DFT results

r2SCAN+rVV10 run on RbAlGe₃O₈ [P1̄] finished: modulus of rigidity (G) = 46 GPa, Young modulus = 122 GPa
r2SCAN+rVV10 run on NaSrAs [F4̄3m] finished: total magnetic moment per atom = 0.00 μ_B/atom
r2SCAN+rVV10 run on GdBO3 [P21] finished: incompressibility = 114 GPa; vs measured: GdBO3 (monoclinic pseudo-vaterite, C2/c): bulk modulus 170 GPa (nanostructure, 300 K, synchrotron powder XRD in diamond anvil cell)
HSE06 run on CsNaSe [P4/nmm] finished: calculated smallest direct band-gap energy E_g,dir = 3.10 eV
RPBE run on Hf₅Si₃ [P6₃/mcm], compare: mixture finished: RPBE band gap = 0.00 eV
r2SCAN+U run on Ni₂VO₄F [I4₁/amd] finished: E_f = -1.96 eV per atom
r2SCAN+U fit to orders run on Rb₂CoFeO₄ [Pc], transition: Curie finished: mean-field T_C from exchange constants fitted to the energies of magnetic configurations = 1314 K
r2SCAN run on KV₄C₃O₂ [R3̄m] finished: E_f = -1.18 eV per atom
r2SCAN run on ScMnGa [P4122] finished: calculated E_gap = 0.00 eV
r2SCAN with independent particles and HSE06's gap run on CrAsO₄ [I4₁md], gap: HSE06, wavelength: 589, thickness: 500 finished: high-frequency dielectric constant ε_∞ in the independent-particle approximation = 4.56
PBE run on BaAu₃ [P6₃/mmc] finished: total magnetic moment per atom = 0.00 μ_B/atom
r2SCAN+rVV10 run on Li₅PO [P2₁/m] finished: E_f = -1.27 eV per atom
HSE06 run on Cs2KTaS4 [P213] finished: calculated E_gap = 4.01 eV
PBE run on Nb₄Ir₃B₂ [Cmmm], no spin finished: mass density = 12.88 g/cm^3, cohesive energy (E_coh) = 7.54 eV per atom, DOS at the Fermi level = 0.69 per eV per atom
r2SCAN run on Sc₃Ni₄Ge₄ [Immm] finished: modulus of rigidity (G) = 85 GPa, Young modulus = 213 GPa
r2SCAN+rVV10 run on LiI₇O₁₈ [P3] finished: mass density = 4.98 g/cm^3, ΔE vs. competing phases = 34 meV atom⁻¹, cohesive energy (E_coh) = 2.83 eV per atom
PBEsol run on CaRu₂SiAs [I4mm] finished: ω_log = 19.5 meV, λ_L (clean limit) = 61 nm, ξ_clean = 2955 nm, λ⟨ω²⟩ = 218 meV²
HSE06 run on Li4SrAs2 [R-3m] finished: total magnetic moment per atom = 0.00 μ_B/atom
HSE06 run on PbBi₂O₄Br₂ [Ccce] finished: calculated E_gap = 1.54 eV
r2SCAN run on Mg₂Ti₂NbN₅ [I4₁/a] finished: average volume per atom = 9.8 Å3/atom
r2SCAN run on CaLa₂Se₄ [I4̄2d], no spin finished: mass density = 5.66 g/cm^3, cohesive energy (E_coh) = 5.19 eV per atom
PBEsol+DMFT at 600 K with a fixed double counting run on FeB₃ [C2/m], double counting: fixed, kelvin: 600 finished: proportion of states on the magnetic ions at the poorer edge of the DMFT band gap, defined as 0 if the gap is absent or set by a broad band = 0.0 %
r2SCAN run on Cs4P2O7 [Cm] finished: mass density = 4.41 g/cm^3, ΔE vs. competing phases = 41 meV atom⁻¹, cohesive energy (E_coh) = 4.62 eV per atom
r2SCAN run on HgBeCrF4 [P4/n] finished: mass density = 4.81 g/cm^3, ΔE vs. competing phases = 59 meV atom⁻¹, cohesive energy (E_coh) = 4.23 eV per atom
PBE run on gamma-TaON finished: total magnetic moment per atom = 0.00 μ_B/atom
r2SCAN+U run on LiCaWF₈ [I4̄] finished: mass density = 4.77 g/cm^3, ΔE vs. competing phases = 13 meV atom⁻¹
r2SCAN+U run on V₄O₅F [C2] finished: mass density = 4.82 g/cm^3, ΔE vs. competing phases = 25 meV atom⁻¹
HSE06+D3 run on Ba2Sn2TeSe3 [Pc] finished: calculated E_gap = 1.80 eV
r2SCAN+rVV10 run on ZnInGaS₄ [R3m] finished: mass density = 4.27 g/cm^3, ΔE vs. competing phases = 81 meV atom⁻¹, cohesive energy (E_coh) = 3.59 eV per atom
PBE force theorem, Monte Carlo run on MnCrO2 [C2/c], transition: Curie finished: force-theorem Curie point = 531 K
PBE0 run on Co₂SiO₄ [I4̄2d] finished: E_g (PBE0) = 4.85 eV
r2SCAN run on Na3LuSb2 [Pn-3m] finished: total magnetic moment per atom = 0.00 μ_B/atom